DFT results

Compound  Space group  Case  measured  Functional  Result
K$_2$CdGeSe$_4$  I$\bar{4}$, No. 82  -  -  PBEsol  average volume per atom 30.0 Å³/atom
BaCa$_3$Pd  Pm$\bar{3}$m, No. 221  -  -  WC  average volume per atom 36.1 Å³/atom
Pb$_3$Mg$_3$Se$_5$Te  P3m1, No. 156  -  -  r²SCAN  average volume per atom 33.5 Å³/atom
CaAl$_2$O$_4$  P2$_1$/m, No. 11  (001)-plane biaxial strain: +1.6%  unstrained CaAl2O4 (P21/c): volume 12.73 Å³/atom (diffraction)  PBEsol  average volume per atom 10.6 Å³/atom
BaCa$_2$Pb$_3$S$_6$  C2/m, No. 12  -  -  r²SCAN+SOC  average volume per atom 26.7 Å³/atom
In$_3$NAsSb  P3m1, No. 156  -0.5% axial strain in the [1$\bar{1}$00] direction  -  MS2  density of states within about 0.2 eV of the Fermi energy 0.169 states/eV per atom
AlB$_2$P$_3$  P3m1, No. 156  under 12 GPa pressure  -  HSE06  computed band gap E$_g$ 0.21 eV
In$_3$Al$_2$PSb$_4$  R3m, No. 160  (0001)-plane biaxial strain: +2%  -  optB88-vdW  E$_{strain}$ 7.365 meV per atom; average in-plane stress (tensile positive) 1.766 GPa
Co$_2$PtPdSi$_2$  P4mm, No. 99  -  -  PET-OMat-S (machine-learned potential)  ΔE$_f$ -0.55 eV atom⁻¹
Al$_4$AsS$_3$  I4/mmm, No. 139  -  -  HISS  density of states within about 0.2 eV of the Fermi energy 0.289 states/eV per atom
TaCr$_2$S$_6$  C2/m, No. 12  -  -  PBEsol+DMFT  computed band gap E$_g$ 0.00 eV
Ti$_2$Si  P4/nmm, No. 129  -  -  r²SCAN  density of states within about 0.2 eV of the Fermi energy 0.873 states/eV per atom; intraband plasma frequency ω$_p$ (isotropic average) 3.693 eV; in-plane Drude plasma frequency 4.078 eV; Drude ħω_p (c-axis component) 2.765 eV; mean ρ$_0$ × λ over crystal directions 11.82 10⁻¹⁶ Ω m²; ρλ figure of merit for basal-plane transport 9.627 10⁻¹⁶ Ω m²
Ga5P4As  Imm2  -  -  r²SCAN+D3(BJ)  m$_h$* (harmonic average over directions) 0.252 m_0
Ge5Si3  Cm  +2% biaxial strain in the (010) plane  -  Tersoff (force field)  E$_{strain}$ 9.710 meV per atom; average in-plane stress (tensile positive) 3.477 GPa
CsScCdCl$_6$  P312, No. 149  -  -  DD-r²SCANH  computed lowest direct band-gap energy E$_{dir}$ 7.469 eV
WRh$_2$Cu  Pmmm, No. 47  -  -  PBEsol  minimum optical phonon frequency ω$_{min}$ at the Γ point (imaginary modes negative) 114.3 cm^-1; electron-phonon mass enhancement parameter λ 0.366; electron mean free path λ (300 K) 8.450 nm